{"formula": "InGa₂P₃(100) surface", "sg": "C2", "case": "17.7 Å thick film", "xc": "HLE17", "ionization potential [eV]": 6.49}
{"formula": "ordered GaTe₀.₅S₀.₅", "case": "two-dimensional crystal", "xc": "HISS", "remark": "doubtful", "ionization potential [eV]": 5.55}
{"formula": "CsK₂AsO₄(100) surface", "sg": "I4̄2m", "case": "12.7 Å thick film", "xc": "r2SCAN", "ionization potential [eV]": 5.43}
{"formula": "Pb₆S₅Te(110) surface", "sg": "P2/m", "case": "3.7 Å thick film", "xc": "HSE06", "ionization potential [eV]": 4.63}
{"formula": "Sc2Se3", "case": "Y substituting for Sc in a sheet, 1 in 14", "xc": "r2SCAN", "ionization potential [eV]": 6.72}
{"formula": "ZnSnAsSb(010) surface", "sg": "Cc", "case": "8.6 Å thick film", "xc": "HSE06", "ionization potential [eV]": 5.10}
{"formula": "Zr2N2S", "sg": "P-3m1", "case": "(11-20) surface, 3.6 Å film", "xc": "WC", "ionization potential [eV]": 4.61}
{"formula": "KAuSe", "sg": "Cmcm", "case": "(100) surface, 9.7 Å film", "xc": "HSE06", "ionization potential [eV]": 4.85}
{"formula": "4H-AgI", "sg": "P6₃mc", "case": "two-dimensional crystal, 4 layers thick", "xc": "r2SCAN", "ionization potential [eV]": 5.93}
{"formula": "TlCoBiCl₆(112̄0) surface", "sg": "P312", "case": "10.0 Å thick film", "xc": "HSE06", "ionization potential [eV]": 7.45}
{"formula": "BiSeI(010) surface", "sg": "Pnma", "case": "8.5 Å thick film", "experiment": "BiSeI (Pnma): ionisation energy 6.3 eV (approximate, BiOI contamination on sample surface)", "xc": "PBEsol", "ionization potential [eV]": 5.88}
{"formula": "pyrite-type MgTe₂(110) surface", "sg": "Pa3̄", "case": "12.4 Å thick film", "xc": "LDA", "ionization potential [eV]": 5.01}
{"formula": "ordered SnS₁.₂Se₀.₈", "case": "two-dimensional crystal", "xc": "HSE06", "ionization potential [eV]": 6.78}
{"formula": "InGaNAs(112̄0) surface", "sg": "R3m", "case": "5.6 Å thick film", "xc": "r2SCAN", "ionization potential [eV]": 5.03}
{"formula": "Sb₂Se₃(010) surface", "sg": "P2₁/m", "case": "4.0 Å thick film", "experiment": "Sb2Se3 (orthorhombic, Pbnm setting, Pnma): ionisation energy 5.13 eV ((100) face, XPS valence band edge and secondary electron cut-off)", "xc": "HISS", "ionization potential [eV]": 6.05}
{"formula": "NbO₂(001) surface", "sg": "P2₁/c", "case": "5.1 Å thick film", "xc": "HSE06", "remark": "doubtful: this k-mesh is coarse for a metal", "ionization potential [eV]": 5.41}
{"formula": "TiSiO4", "sg": "P-421m", "case": "(100) surface, 6.6 Å film", "xc": "r2SCAN", "ionization potential [eV]": 8.05}
{"formula": "Rb₂NaIrBr₆(101̄0) surface", "sg": "P3̄m1", "case": "19.1 Å thick film", "xc": "PBEsol", "ionization potential [eV]": 4.80}
{"formula": "ScInS₂", "case": "(112̄0)-oriented film, thickness ≈ 7 Å, indices referred to the ordered cell", "xc": "HSE06", "ionization potential [eV]": 5.22}
{"formula": "PtSSe", "sg": "R-3m", "case": "sheet, 2 layers", "xc": "r²SCAN+rVV10", "ionization potential [eV]": 6.44}
{"formula": "HC2N3", "sg": "Cmc21", "case": "(110) surface, 11.6 Å film", "xc": "TASK", "ionization potential [eV]": 6.67}
{"formula": "ordered Cd₀.₄Hg₀.₄Zn₀.₂S(010) surface", "sg": "Cm", "case": "6.1 Å thick film", "xc": "optB88-vdW", "ionization potential [eV]": 5.83}
{"formula": "SrRhF₆(112̄0) surface", "sg": "R3̄m", "case": "7.2 Å thick film", "xc": "HSE06", "ionization potential [eV]": 9.24}
{"formula": "Sb₆SeTe₈", "case": "Va_Te⁰ defect (site 2 of 4) in a sheet, 30 atoms/cell", "xc": "LAK", "ionization potential [eV]": 4.82}
{"formula": "PbSbO₂I", "case": "(110)-oriented film, thickness ≈ 11 Å, indices referred to the ordered cell, Br substituted for the outermost I", "xc": "HISS", "ionization potential [eV]": 6.73}
{"formula": "Cs₂KNiF₆(110) surface", "sg": "Fm3̄m", "case": "12.5 Å thick film", "xc": "PBEsol", "remark": "doubtful", "ionization potential [eV]": 4.95}
{"formula": "RbLi₂F₃(100) surface", "sg": "Immm", "case": "5.8 Å thick film", "xc": "PBEsol", "ionization potential [eV]": 6.77}
{"formula": "Hf₂TiS₅Se", "sg": "Cm", "case": "two-dimensional crystal, 1L", "xc": "SCAN+rVV10", "ionization potential [eV]": 6.28}
{"formula": "Mg2MnCl6", "case": "neutral Cl vacancy (next to 1 Mg and 2 Mn) in a sheet, 27-atom cell", "xc": "r2SCAN", "ionization potential [eV]": 4.93}
{"formula": "Li4BaAs2", "sg": "R-3m", "case": "(11-20) surface, 11.1 Å film", "xc": "mBEEF", "ionization potential [eV]": 3.86}
{"formula": "Y₂S₃(010) surface", "sg": "Pnma", "case": "5.7 Å thick film", "xc": "LDA", "ionization potential [eV]": 5.94}
{"formula": "ordered Hg₀.₅Zn₀.₅Te(100) surface", "sg": "Pna2₁", "case": "3.8 Å thick film", "xc": "HISS", "ionization potential [eV]": 5.91}